| crystal | space group | system | method | calculated Eg [eV] | experiment |
|---|---|---|---|---|---|
| GaSb-I | - | at 1 GPa | DFT-HSE06 | 0.84 | GaSb (zinc blende, F-43m) at ambient pressure: band gap = 0.81 eV (0 K, low-temperature photoluminescence) |
| Hg2SeTe | P3m1 | - | r2SCAN+rVV10 | 0.00 | - |